{"formula": "Ga2La3Lu3O10", "sg": "Fmm2", "xc": "PBEsol", "V/N [Å³/atom]": 13.8}
{"formula": "ordered LiTa0.5Nb0.5O3", "sg": "R-3", "xc": "PBE", "directionally averaged hole effective mass (harmonic mean) [m0]": 1.775, "Voigt–Reuss–Hill shear modulus [GPa]": 98.52, "Young's modulus E in the Hill approximation [GPa]": 240.5, "elastic stiffness constant C11 [GPa]": 264.6, "elastic stiffness constant C12 [GPa]": 50.41}
{"formula": "TaNbO5", "sg": "Pm", "case": "+3% uniaxial strain along [001]", "xc": "PBE", "directionally averaged hole effective mass (harmonic mean) [m0]": 2.038, "strain energy [meV/atom]": 3.109, "longitudinal stress in uniaxial tension (+) or compression (−) [GPa]": 2.953}
{"formula": "SnHfS2Se2", "case": "ultrathin sheet, at the lattice parameters of HfTiS2Se2", "xc": "r2SCAN", "DOS within ~0.2 eV of E_F [states/eV per atom]": 0.136}
{"formula": "rock-salt hafnium(III) nitride", "sg": "Fm-3m", "measured": "volume 11.53 Å³/atom (diffraction)", "xc": "PET-OMAD-S (machine-learned potential)", "V/N [Å³/atom]": 11.4}
{"formula": "ordered Ga0.2Sc0.8N", "sg": "I4/m", "xc": "PET-MAD-S 1.6 (machine-learned potential)", "V/N [Å³/atom]": 11.0}
{"formula": "Al5In", "sg": "C2/m", "xc": "PBE", "shortest bond length from Al to its first coordination sphere [angstrom]": 2.852, "maximum first-shell bond length around aluminum [angstrom]": 3.247}
{"formula": "Al5InN3As3", "sg": "P3m1", "case": "pressurized to 4 GPa", "xc": "PBE", "DOS within ~0.4 eV of E_F [states/eV per atom]": 0.217}
{"formula": "GeSi2N4", "sg": "I-42d", "xc": "PET-MAD-S 1.6 (machine-learned potential)", "ΔE_f [eV/atom]": -0.86}
{"formula": "vacancy-ordered double perovskite Cs2TeCl6", "sg": "Fm-3m", "measured": "volume 31.65 Å³/atom (diffraction)", "xc": "PBE", "V/N [Å³/atom]": 34.7}
{"formula": "FeCsS2", "sg": "Immm", "case": "+0.5% axial strain in the [010] direction", "xc": "r2SCAN+rVV10", "remark": "doubtful", "electron effective mass m* [m0]": 4.65}
{"formula": "ordered InP0.5As0.25Sb0.25", "sg": "Amm2", "xc": "PBEsol+D3(BJ)", "V/N [Å³/atom]": 27.3}
{"formula": "Ge7C", "sg": "Cm", "xc": "MACE-MPA-0 (machine-learned potential)", "bulk modulus K [GPa]": 71}
{"formula": "FeTiTe4", "sg": "P2/m", "xc": "HSE06", "remark": "not the ground state", "magnetization M [μB per atom]": 0.39}
{"formula": "common salt", "case": "-1% axial strain in the [001] direction", "measured": "unstrained NaCl (NaCl structure, Fm-3m): band gap 8.6 eV", "xc": "HSE06@PBE", "theoretical smallest direct gap [eV]": 6.518}
{"formula": "ordered Zr0.25Ti0.75GeSi", "sg": "C2", "case": "+1% axial strain in the [001] direction", "xc": "PET-MAD-S 1.6 (machine-learned potential)", "strain energy [meV/atom]": 1.151, "longitudinal stress in uniaxial tension (+) or compression (−) [GPa]": 2.380}
{"formula": "HfCr8B12", "sg": "Immm", "xc": "PBE", "magnetization M [μB per atom]": 0.00}
{"formula": "Si3CGe2", "sg": "P3m1", "case": "biaxial ε_∥ = +1.5%, (0001) plane", "xc": "LDA", "remark": "doubtful", "DOS within ~0.2 eV of E_F [states/eV per atom]": 0.117}
{"formula": "ZnPtMg2", "sg": "P4/mmm", "xc": "PBE", "DOS within ~0.2 eV of E_F [states/eV per atom]": 0.285}
{"formula": "In2RhLi", "sg": "Fm-3m", "xc": "r2SCAN", "ΔE_f [eV/atom]": -0.50}
{"formula": "1T-iron dichloride", "sg": "P-3m1", "case": "biaxial ε_∥ = -2%, (0001) plane", "xc": "rev-vdW-DF2", "theoretical E_gap [eV]": 0.00}
{"formula": "Cu2NF", "sg": "P-4m2", "case": "at 5 GPa", "xc": "PBE+D3(BJ)", "DOS within ~0.2 eV of E_F [states/eV per atom]": 0.307, "mean carrier speed at the Fermi energy [10⁵ m/s]": 3.653}
{"formula": "Ga2YScN4", "sg": "Pm", "xc": "PBEsol", "remark": "doubtful", "directionally averaged hole effective mass (harmonic mean) [m0]": 1.831}
{"formula": "CrTiC2", "sg": "R-3m", "case": "-3.6% axial strain in the [0001] direction", "xc": "r2SCAN", "remark": "without LO-TO splitting", "highest Γ-point phonon frequency [cm^-1]": 759}
{"formula": "ordered Sn0.5Si0.5O2", "sg": "I4_1md", "case": "-0.5% axial strain in the [001] direction", "xc": "rigid-ion Morse (force field)", "strain energy [meV/atom]": 0.360, "longitudinal stress in uniaxial tension (+) or compression (−) [GPa]": -2.279}
{"formula": "VMoP2Cl2", "sg": "P-6m2", "xc": "r2SCAN+rVV10", "V/N [Å³/atom]": 17.2}
{"formula": "ordered Hg0.5Zn0.5Se", "sg": "P3m1", "xc": "r2SCANh", "theoretical smallest direct gap [eV]": 0.834}
{"formula": "AgCu2Al", "sg": "R3m", "case": "at 3 GPa", "xc": "r2SCAN", "volume change [%]": -2.100}
{"formula": "Ni4ZrCaGe4", "sg": "C2/m", "case": "+1% (100) biaxial strain, out-of-plane dimension fixed", "xc": "PBEsol", "DOS within ~0.2 eV of E_F [states/eV per atom]": 0.694, "strain energy [meV/atom]": 2.226, "avg. in-plane stress (+ = tension) [GPa]": 2.591}
{"formula": "cobaltous bromide", "case": "ultrathin sheet, +1.6% uniaxial strain along the shortest lattice vector", "xc": "revPBE", "electron affinity (EA) [eV]": 5.49}
{"formula": "Cd3Se2Te", "sg": "P3m1", "case": "P3m1 ordered phase, 17% dissimilar pairs", "xc": "r2SCAN", "V/N [Å³/atom]": 31.0}
{"formula": "Mn2GeMoO7", "sg": "Cm", "case": "-3% biaxial strain in the (001) plane", "xc": "PBE+U", "maximum site-projected spin moment [μ_B]": 4.553}